[PBEsol] ZrSiO4 (I41/amd): calculated widest gap near the Fermi level = 4.711 eV, calculated gap between filled and empty levels = 4.711 eV; vs experiment: band gap = 7.1 eV (estimate from synchrotron-excited luminescence spectra)
[r2SCAN] ordered Hf0.2Ti0.8C (I4/m), substitutional scandium impurity at the titanium site, 1 out of 12: density of states within about 0.4 eV of the Fermi level = 0.156 states/eV per atom